| Formula | Space group | System | Theory | Remark | Result | experiment |
|---|---|---|---|---|---|---|
| LuAl3O6 | R3 | - | r²SCAN | - | Γ-point frequency of the computational cell's topmost phonon branch 752.0 cm^-1 | - |
| cubic NbCr | Pm-3m | - | mBEEF | - | volume per atom 14.4 Å^3/atom | - |
| triclinic PtSnHfSe3S3 | P1 | - | r2SCANh | - | computed VBM–CBM gap 1.76 eV | - |
| monoclinic ordered Al0.5Ga0.5N | Cm | - | r²SCAN | - | G_VRH 121.0 GPa; isotropic Young's modulus in the Voigt–Reuss–Hill (VRH) scheme 303.3 GPa; Γ-point frequency of the computational cell's topmost phonon branch 727.0 cm^-1; alloy formation enthalpy from the P63mc parent compounds AlN and GaN 5.420 meV/atom; VRH Poisson's ratio 0.253; empirically estimated Vickers hardness 18.28 GPa | - |
| LiZnAs | P4/nmm | - | GGA-PBEsol | - | computed smallest direct gap 0.888 eV | LiZnAs (F-43m): band gap = 1.51 eV |
| cubic AuTi3N | Pm-3m | biaxially strained by +1% in the (001) plane | LDA | - | density of states within about 0.2 eV of the Fermi energy 1.123 states/eV per atom; largest local magnetic moment (spin contribution) 0.000 μB | - |
| rhombohedral IrRbS2 | R-3m | - | SCAN | - | computed VBM–CBM gap 1.53 eV | - |
| PtNiAl2 | I-4m2 | - | GGA-PBEsol | without LO-TO splitting | ω_max(Γ) 375 cm^-1 | - |
| rhombohedral TlRbSe | R3m | - | MACE-MPA-0 (machine-learned potential) | - | G_VRH 7.42 GPa; isotropic Young's modulus in the Voigt–Reuss–Hill (VRH) scheme 18.95 GPa; second-order elastic constant C11 21.59 GPa; second-order elastic constant C12 6.85 GPa; second-order elastic constant C13 11.69 GPa; second-order elastic constant C33 25.85 GPa | - |
| 3R-MoSe2 | R3m | -1.2% biaxial strain in the (0001) plane | HSE06+D3(BJ) | - | computed smallest direct gap 2.072 eV | unstrained MoSe2 (P63/mmc): smallest direct gap = 1.57 eV (300 K, A exciton transition energy, exciton binding not added) |
| orthorhombic Zn3CdSTe3 | Amm2 | - | HSE | - | directional harmonic mean hole mass ⟨1/mh*⟩⁻¹ 0.257 m_e | - |
| alpha-boron | R-3m | biaxially strained by +2.4% in the (0001) plane | GGA-PBEsol | - | E_strained − E_unstrained 13.85 meV/atom; average in-plane stress (tensile positive) 12.22 GPa | - |
| tetragonal Cu3TaTi4 | P4/mmm | - | HSE | doubtful: it relaxed to a cell whose proportions differ from the given one's by over 8% | volume per atom 15.3 Å^3/atom | - |
| tetragonal AlGa2NP2 | I-4m2 | biaxially strained by -1.2% in the (001) plane | rSCAN | - | E_strained − E_unstrained 2.783 meV/atom; average in-plane stress (tensile positive) -2.144 GPa | - |
| orthorhombic cesium lead tribromide | - | - | GGA-PBEsol | - | volume per atom 36.7 Å^3/atom | volume = 39.66 Å³/atom (293 K, diffraction) |
| cubic NbAlMgSrO6 | F-43m | - | GGA-PBEsol | - | ⟨ε∞⟩ 4.715; energy at which optical absorption first reaches 10 per micrometre 3.697 eV; optical reflectivity at a wavelength of 589 nm 17.07 %; real part of the complex refractive index at 589 nm 2.408; imaginary part of the refractive index at 589 nm 0.000; real part of the complex refractive index at 193 nm 1.592 | - |
| V3Se2 | I4/mmm | - | SCAN+rVV10 | - | volume per atom 16.6 Å^3/atom | - |
| tetragonal ordered In0.8Al0.2Sb | I-4m2 | - | r²SCAN | - | volumetric mass density 5.346 g cm⁻³; ⟨dNN⟩ 2.794 angstrom; unit-cell edge length a 4.591 angstrom; c-axis lattice parameter 32.27 angstrom; average nearest-neighbor distance at the 4-coordinate Sb site 2.807 angstrom | - |
| monoclinic ordered Sn0.1Si0.7Ge0.2 | Cm | - | HSE | - | computed VBM–CBM gap 0.77 eV | - |
| tetragonal GaNi2Co | P4/mmm | under uniaxial strain of -3% in the [001] direction, other dimensions fixed | PBEsol+SOC | - | density of states within about 0.2 eV of the Fermi energy 1.220 states/eV per atom; largest local magnetic moment (spin contribution) 1.311 μB; maximum on-site orbital magnetic moment (absolute value) 0.101 μB | - |
| monoclinic GaIn3P2Sb2 | Cm | P = 1 GPa | r²SCAN | doubtful: the gap is so narrow that the bands may be crossed or inverted | computed smallest direct gap 0.054 eV | - |
| rhombohedral Mg3ZnS3Se | R3m | using the CdMg3S3Se cell parameters | GGA-PBEsol | without LO-TO splitting | ω_max(Γ) 363 cm^-1 | - |
| FrRbCuAgTe2 | C2/m | - | SCAN+rVV10 | doubtful: it includes the strain energy of another functional's geometry | E_f -0.65 eV/atom | - |
| Be2HgSSe2 | Cmc21 | - | vdW-DF3-opt2 | without LO-TO splitting | ω_max(Γ) 532 cm^-1 | - |